First-principles data

Within HSE06, rhombohedral TiBiRu₂O₆ (#146) is found to have a magnetic moment of 0.1 μB per atom.
Si2SnGe (P21/m) was studied in GGA-PBEsol, where its mean distance from Sn to its 4 nearest neighbours equals 2.583 Å and its mean distance from Ge to its 4 nearest neighbours equals 2.452 Å.
When NaI (Fm-3m) is measured, the formation enthalpy is -1.491 eV/atom (298 K). Within GGA-PBE, cubic NaI (#225) is found to have a formation energy of -1.4 eV per atom.
A substitutional Ca atom in fcc Sr (site fraction 1/27) was studied in r2SCAN+rVV10 (remark: doubtful: it includes the strain energy of another functional's geometry), where its substitution energy equals 0.1 eV.
Measurements on AlN (F-43m) find a smallest direct gap of 5.93 eV (film, spectroscopic ellipsometry). The (001) surface plane of rock-salt AlN (10.1 Å thick layer) was studied in HSE06@PBE, where its calculated smallest direct gap equals 4.450 eV.
Sc3InGa2N6 (C2/m) was studied in MACE-MPA-0+D3(BJ) (machine-learned potential) (remark: doubtful: the cell and its end members may not have kept one structure), where its energy of mixing from ScGaN2 and ScInN2 in the P4/mmm structure equals 0.525 meV/atom.
S-site Te (next to 6 Zr) in hexagonal ZrWCS (#187) (site fraction 1/8) was studied in GGA-PBEsol, where its lattice constant a equals 3.317 Å, its lattice constant c equals 11.80 Å, its mean distance from the doped site to its 6 nearest neighbours equals 2.788 Å and its change in volume per atom equals 2.124 %.
Zn substituting for Co in B20 CoSi (P213) (1 in 16) was studied in GGA-PBE (remark: doubtful: the moment doesn't fit the electron count, so bands are partly filled on this k-mesh), where its net spin moment of the cell equals 0.510 μB and its largest spin moment on one atom equals 0.048 μB.